Simulation summary

According to MACE-MPA-0 (machine-learned potential), Hg2LuMn (P4/mmm) (+1% equibiaxial strain in (100)) has a volume of 21.4 Å3/atom.

According to PET-MAD-S 1.6 (machine-learned potential), CaO2Sr (R-3m) (P = 4 GPa) has a single-crystal elastic constant C44 of 79.64 GPa.

According to GGA-PBE, GeMn6Zn (P4/mmm) (remark: not the ground state) has a volume of 12.1 Å3/atom.

At the PBE+D3(BJ) level, O6Sb2Sn (R3) (+1% axial strain in the [11-20] direction) shows a unit cell dimension c of 14.74 Å, a calculated density of 5.626 g cm⁻³, an average nearest-neighbor distance of 2.044 Å, a shortest Sn–neighbor distance in the first coordination shell of 2.057 Å, a first-shell Sn bond distance (max.) of 2.217 Å and a ⟨ε_⊥⟩ of -0.432 %.

According to optB88-vdW, Se2Ta (P63/mmc) has a single-crystal elastic constant C33 of 46.99 GPa, a single-crystal elastic constant C44 of 6.06 GPa and a Poisson's ratio from the Hill-averaged bulk and shear moduli of 0.292.

At the DFT-LDA level, CoNiSn (P3m1) (remark: doubtful: it includes the strain energy of another functional's geometry) shows a heat of formation of -0.07 eV/atom.

At the GGA-PBEsol level, wurtzite CdO shows a volume of 16.2 Å3/atom. In the lab, CdO (Fm-3m) shows a volume of 12.94 Å³/atom (diffraction).

According to GGA-PBEsol, AlGa2O6Sc (R3) (sheared by +2.4% between the [11-20] and [1-100] axes) has a computed energy gap of 3.73 eV.

At the TPSS level, Hf2NbO8V (I-4) shows a maximum local spin moment of 1.766 μ_B.

According to PET-OMat-S (machine-learned potential), AlN2Y (P4/mmm) has a heat of formation of -1.08 eV/atom.

At the HSE06@PBE level, a two-dimensional structure of SeTeW (biaxial strain ε_∥ = +2.4%) (remark: doubtful) shows an electron affinity χ of 4.02 eV.

According to GGA-PBEsol, Li2NbO6Ta (R-3) (-3.6% axial strain in the [0001] direction) (remark: doubtful) has an electron effective mass m* of 0.62 m_0.

According to GGA-PBE, MgCuZn4O6 (P3m1) (on the lattice of MgCdZn4O6) has an average nearest-neighbor distance of 2.030 Å and a mean distance between the copper site and the 4 closest atoms of 2.040 Å.

At the GGA-PBEsol level, Ge2PbSi (P-4m2) (+0.5% axial strain in the [110] direction) (remark: doubtful) shows a N(E) within ~0.2 eV of E_F of 0.099 states/eV per atom.

At the GGA-PBEsol level, Mg3Cd (Pm-3m) shows a volume of 21.3 Å3/atom.

According to GGA-PBE, O6Si2Ti (C2) (-1.5% equibiaxial strain in (001)) has a computed lowest direct band-gap energy E_dir of 4.287 eV.

According to MACE-MPA-0 (machine-learned potential), InLiSeTe (P3m1) has a volume of 24.7 Å3/atom.

At the PW91 level, CGe7 (Amm2) shows a heat of formation of 0.33 eV/atom.

At the AM05 level, Os3NiSb3As5 (Pm) (on the lattice of Fe3NiSb3As5) (remark: doubtful: the average over energy may be far from the value at the Fermi level itself, and can even change the other way) shows a N(E) within ~0.4 eV of E_F of 0.249 states/eV per atom.

According to PET-OMat-S (machine-learned potential), rock-salt LuSe (Fm-3m) has a volume of 22.4 Å3/atom. Measurements on it find a volume of 21.67 Å³/atom (diffraction).

At the PET-OMat-S (machine-learned potential) level, Mg3Cd3Zn2S8 (C2/m) shows a heat of formation of -0.83 eV/atom.

At the GW (G0W0@PBE) level, layered LiNbO2 (P = 4.5 GPa) shows a computed lowest direct band-gap energy E_dir of 2.477 eV.

According to MACE-MPA-0 (machine-learned potential), LaRu4Sb4Y (C2/m) (+1.5% axial strain in the [001] direction) has a volume of 21.5 Å3/atom.

According to PET-OMAD-S (machine-learned potential), cubic perovskite CsGeI3 has a volume of 39.7 Å3/atom. Experimentally, CsGeI3 (R3m) has a volume of 42.79 Å³/atom (293 K, diffraction).

At the GGA-PBEsol level, GaAl4P5 (Imm2) (at 0.5 GPa) shows a lattice constant a of 3.860 Å, a unit cell dimension b of 19.29 Å, a unit cell dimension c of 5.451 Å, a calculated density of 2.722 g cm⁻³, an average nearest-neighbor distance of 2.360 Å and a shortest Ga–neighbor distance in the first coordination shell of 2.356 Å.

According to rSCAN, O8SiSn3 (Immm) (+1.5% equibiaxial strain in (001)) has an electron effective mass m* of 0.23 m_0.

At the PBE+D3 level, CdInAlO4 (R3m) (-2% uniaxial strain along [0001]) (remark: doubtful: the differences between the cells may be largely numerical noise or rounding) shows an electron effective mass m* of 0.21 m_0.

According to GGA-PBE, Heusler CuNi2Sn (-1.2% axial strain in the [111] direction) has a lattice constant a of 5.981 Å, a calculated density of 9.302 g cm⁻³, an average nearest-neighbor distance of 2.560 Å, a shortest Cu–neighbor distance in the first coordination shell of 2.556 Å, a first-shell Cu bond distance (max.) of 2.601 Å and a ⟨ε_⊥⟩ of 0.304 %. As measured, unstrained CuNi2Sn (Fm-3m) has a = 5.932 Å (diffraction).

At the r²SCAN level, F4FeHg (I4/mcm) shows a magnetic moment of 0.00 Bohr magnetons per atom.

At the DFT-LDA level, wurtzite TeZn (P63mc) shows a volume of 26.6 Å3/atom. Experimentally, TeZn (P63mc) has a volume of 27.59 Å³/atom (diffraction).

At the WC level, Ge5Si3Sn2 (I-4m2) (-1.5% equibiaxial strain in (100)) shows an E_strained − E_unstrained of 4.879 meV atom⁻¹ and a mean in-plane stress σ_∥ (positive = tensile) of -2.070 GPa.

At the DFT-LDA level, LaMn2Ge2 (I4/mmm) shows a N(E) within ~0.2 eV of E_F of 0.642 states/eV per atom, a spin polarization near the Fermi level of -7.04 % and a maximum local spin moment of 1.738 μ_B. As measured, it has an ordered moment of 3 μB (for Mn, 2 K, neutron diffraction).